Computed values

compound & space group & system & observed & functional & remark & calculated bandgap [eV] \\
\hline
BaSrAlTaO$_6$ & No. 216 & - & - & DD-r²SCANH with spin-orbit coupling & - & 6.11 \\
Pd(BF4)F & P4/n & - & - & HSE06 & - & 3.33 \\
Tm$_2$PbTe & No. 141 & - & - & HSE06 & 4f levels left out & 0.00 \\
Na$_{32}$Mn$_7$HfO$_{32}$ & No. 1 & - & - & r²SCANh & - & 1.94 \\
NdRh₂P₂ & P4/nmm & - & - & r2SCAN & 4f levels left out & 0.00 \\
GeTeS & P21/c & - & - & DD-r²SCANH with spin-orbit coupling & - & 1.59 \\
AcH$_2$I & No. 164 & - & - & HSE06 & - & 3.51 \\
Hf$_3$SnO$_8$ & No. 2 & - & - & HSE06 & - & 5.14 \\
Ag$_4$SnP$_{10}$ & No. 160 & - & - & HSE06 & - & 0.00 \\
CrGeSbO6 & P42nm & - & - & r²SCAN+U & - & 2.46 \\
α-Si$_3$N$_4$ & - & - & optical gap = 5.6 eV (powder, diffuse reflectance edge) & r²SCAN+rVV10 & - & 5.30 \\
triclinic Ag$_2$Mo$_2$O$_7$ & - & - & band gap = 2.63 eV (diffuse reflectance) & HSE06 & - & 3.07 \\
perovskite SrTaO$_2$N & No. 140 & - & optical gap = 2.1 eV (perovskite, powder, from absorption onset wavelength, diffuse reflectance) & HSE06 & - & 2.02 \\
Pu2C3-type Th$_2$C$_3$ & - & - & band gap = 0 eV (a metal, no gap) & r2SCAN & - & 0.00 \\
CaLa$_2$Se$_4$ & No. 122 & - & - & HSE06 & - & 2.58 \\
SrZrO3 & Pnma & - & - & QSGW & - & 7.14 \\
hexagonal ZnTe & No. 186 & - & ZnTe (P63mc): band gap = 2.3 eV (nanostructure, micro-photoluminescence of single nanowires at room temperature) & HSE06 & - & 2.18 \\
Ca$_{12}$ZrTi$_{11}$(BO$_3$)$_{24}$ & No. 2 & - & - & r2SCAN & - & 3.56 \\
AlV3O9 & C2/c & - & - & HSE06 & - & 3.90 \\
NbW$_7$Se$_{16}$ & No. 187 & - & - & r²SCAN+rVV10 & - & 0.00 \\
Cs$_{12}$Pb$_{11}$HgBr$_{24}$Cl$_{12}$ & No. 12 & - & - & HSEsol & - & 3.23 \\
CdBe4Te5 & I-4m2 & start: r²SCAN & - & GW (G0W0 from r²SCAN) & - & 2.92 \\
Ca3Zn2P4 & C2/m & - & - & HSE06 & - & 0.10 \\
CdGe2O5 & P-1 & - & - & HSE06 & - & 3.61 \\